With GGA-PBE, we obtain for Pd4GeSi3 [Pm] a volume of 15.4 Å³ per atom. With r2SCAN+rVV10, we obtain for TiMo2NbS8 [P3m1] (-2% uniaxial strain along [1-100]) a calculated band gap of 0.00 eV. With GW (G0W0@PBE), we obtain for HfSnO4 [P-4m2] a calculated band gap of 2.85 eV. With HSE, we obtain for In4Se3S [R3m] a calculated band gap of 0.74 eV. Calculations on WPbSi2O8 [Pmmm] with GGA-PBE yield a calculated band gap of 0.00 eV. With PET-OMat-S (machine-learned potential), we obtain for InAlAs2 [P4/mmm] a shear modulus (Hill average) of 29.20 GPa, a Young's modulus (Hill average) of 76.92 GPa, an elastic constant C11 of 106.5 GPa, an elastic constant C12 of 69.15 GPa, an elastic constant C13 of 34.10 GPa and an elastic constant C33 of 142.5 GPa. With r2SCAN+D3(BJ), we obtain for CuBiSeCl2 [Cmcm] a calculated band gap of 0.87 eV. In the lab, CuBiSeCl2 (Pnma) shows a band gap of 1.33 eV (powder, 300 K, diffuse reflectance). Calculations on NaSc2LiO4 [C2/m] with GGA-PBE yield a volume of 11.3 Å³ per atom.